compound & symmetry & system & theory & remark & result & measured \\
\hline
tantalum tungsten carbide TaWC$_{2}$ & C2/m & - & LDA & - & volume 10.5 Å3/atom & - \\
zirconium hafnium silicide ZrHf$_{3}$Si$_{4}$ & Pc & - & PBEsol & - & electronic density of states near the Fermi level (within about 0.4 eV) 0.276 states/eV per atom; relative energy vs. the Cmc21 ordering with 40% heteroatomic pairs -0.022 meV/atom & - \\
TiW & P21/m & - & EAM (force field) & - & lowest optical phonon frequency at Γ (imaginary shown as negative) 98.24 cm⁻¹ & - \\
SRO & P4/mmm & - & PBE & - & volume 12.5 Å3/atom & SrRuO3 (Pnma): volume = 12.08 Å³/atom (diffraction) \\
HfSiC$_{2}$ & R3m & biaxially strained by -1% in the (0001) plane & PBEsol & - & strain perpendicular to the (0001) plane 0.533 % & - \\
cesium lithium cobalt fluoride CsLiCoF$_{4}$ & P4/mmm & - & HSE06 & - & magnetic moment 0.00 μB/atom & - \\
cubic cadmium selenide & F$\bar{4}$3m & - & PBE & - & calculated smallest direct gap 0.498 eV & band gap = 1.7 eV (zincblende, 300 K) \\
barium zirconium titanium oxide Ba$_{2}$ZrTiO$_{6}$ & P4/mmm & uniaxial strain ε = -1.5% along [001] & PBEsol & - & mean transverse strain ε$_{trans}$ 0.349 % & - \\
tungsten molybdenum sulfide WMoS$_{4}$ & P$\bar{6}$m2 & uniaxial strain ε = -2% along [11$\bar{2}$0] & PBE+D3(BJ) & without LO-TO splitting & highest Γ-point phonon frequency 470 cm⁻¹ & - \\
copper monosulfide & F$\bar{4}$3m & - & rev-vdW-DF2 & - & ΔE$_{f}$ -0.28 eV per atom & CuS (hexagonal, P63/mmc): formation enthalpy = -53 kJ/mol, or -0.275 eV/atom \\
IrCoNi2Si4 & Pm & - & PBE & - & ΔE$_{f}$ -0.51 eV per atom & - \\
titanium orthosilicate & F$\bar{4}$3m & - & GW (G0W0 from PBEsol) & - & calculated band gap E$_{g}$ 7.10 eV & - \\